1. trigonal La₂LuO₆Y [P3m1], ε_biax = -3% in the (0001) plane: DFT (PBEsol) lattice constant a 3.648 Å, lattice constant c 12.13 Å, density 7.574 g/cm³, mean distance to the nearest neighbour 2.284 Å, shortest distance from Lu to its first shell of neighbours 2.169 Å, longest distance from Lu to its first shell of neighbours 2.208 Å
2. trigonal C₂Hf₅N₄Nb [P-3m1]: MACE-MPA-0 (machine-learned potential) energy of formation -1.48 eV per atom
3. trigonal AlGa₃N₄ [P3m1]: DFT (PBE) mean electron mass 0.21 electron masses
4. monoclinic O₈Ti₃W [C2/m], ε_biax = +1.5% in the (010) plane: DFT (PBE) lattice constant a 9.582 Å, lattice constant b 5.863 Å, lattice constant c 4.778 Å, density 5.635 g/cm³, mean distance to the nearest neighbour 1.978 Å, shortest distance from Ti to its first shell of neighbours 1.965 Å
5. monoclinic Al₂InN₆Sc₃ [Cm], ε_biax = -1.5% in the (001) plane: DFT (PBEsol) mean electron mass 0.47 electron masses
6. tetragonal Bi₃Cs₅Sr₂ [I4/mmm]: r2SCAN meta-GGA (remark: doubtful: the gap is so narrow that the bands may be inverted) hole mass (harmonic mean over directions) 0.572 m_e
7. tetrataenite (FeNi): vdW-DF-cx theoretical band gap 0.00 eV
8. CsYCdN2 [P-4m2]: PET-MAD-S 1.6 (machine-learned potential) volume 24.9 Å³ per atom
9. MgZn3O4 [P3m1]: GW (G0W0 from PBE) theoretical smallest direct gap 2.536 eV [experiment: Mg0.25Zn0.75O (alloy, wurtzite, P63mc): band gap = 3.8 eV (film, 300 K, optical absorption)]
10. SnSi5C6 [P3m1], +1.2% biaxial strain in the (0001) plane: MACE-MPA-0 (machine-learned potential) volume 11.7 Å³ per atom
11. rhombohedral C₂HfSi [R3m], +3% (0001) biaxial strain, out-of-plane dimension fixed: DFT (PBEsol) mean distance to the nearest neighbour 2.001 Å, shortest distance from Hf to its first shell of neighbours 2.114 Å, longest distance from Hf to its first shell of neighbours 2.228 Å
12. C11b MoSi₂, -2.4% uniaxial deformation along [001]: DFT (PBE) lowest optical phonon at the zone centre (negative if imaginary) 268.1 cm⁻¹